- rock-salt barium monoxide (Fm-3m), r2SCAN-optimized structure: HSE (remark: on the structure from r²SCAN, of the electrons alone, at long wavelengths) refraction index 1.92, n_max − n_min 0.000 [measured: refractive index = 1.98 (at 589.3 nm, 293 K)]
- beta-gallium(II) sulfide (P63/mmc), geometry from r2SCAN plus rVV10 nonlocal correlation: HISS calculated lowest direct bandgap 3.26 eV [measured: smallest direct gap = 2.92 eV (modulated reflectance at room temperature)]
- orthorhombic perovskite samarium scandate, r2SCAN-optimized structure: DD-RSH-CAM (remark: 4f levels left out) calculated lowest direct bandgap 7.65 eV [measured: SmScO3 (Pnma): band gap = 5.55 eV (film, ellipsometry)]
- brown phase BaNd2CuO5: GGA-PBE mean atomic volume 14.9 A^3/atom [measured: volume = 14.52 Å³/atom (diffraction)]
- thallium mercury sulfide (Tl2Hg3S4) (C2/c): HSE06+D3 mean atomic volume 24.6 A^3/atom [measured: volume = 25.07 Å³/atom (293 K, diffraction)]
- PbTaSe2 (P-6m2): r2SCANh lattice constant a 3.456 Å, length of lattice vector c 9.402 Å [measured: a = 3.44, c = 9.35 Å (diffraction)]
- pyrite FeS2 (Pa-3): revTPSS lattice constant a 5.374 Å [measured: a = 5.4 Å (pyrite)]
- delta-AuSn (P63/mmc): r2SCAN0 enthalpy of formation -0.07 eV per atom [measured: formation enthalpy = -30.5 kJ/mol (at 273 K, by metal solution calorimetry)]
- fluorite zirconium dioxide: HSE06+D3 mean atomic volume 10.7 A^3/atom [measured: volume = 10.99 Å³/atom (diffraction)]
- LaOs4Sb12 (Im-3): HSE06+D3 magnetic moment per atom 0.04 μB per atom
- modified-fluorite ruthenium(IV) oxide: LAK lattice constant a 4.928 Å [measured: a = 4.859 Å (time-of-flight neutron powder diffraction)]
- C40 vanadium disilicide (P6422): r2SCAN-L lattice constant a 4.542 Å, length of lattice vector c 6.333 Å [measured: a = 4.56, c = 6.36 Å (C40)]